Computed values

Nb7W (I4/mmm, #139) by DFT-r2SCAN => mean atomic volume 18 Å³/atom
K3PrTb2O6 (C2/m) by DFT-r2SCAN => mean atomic volume 17 Å³/atom
NpPd5Al2 (I4/mmm) by DFT-r2SCAN => mean atomic volume 16 Å³/atom
C2H6Cd (P2_1/c, #14) by r²SCAN+rVV10 => mean atomic volume 10 Å³/atom [experiment: volume 11.16 Å³/atom (150 K, diffraction)]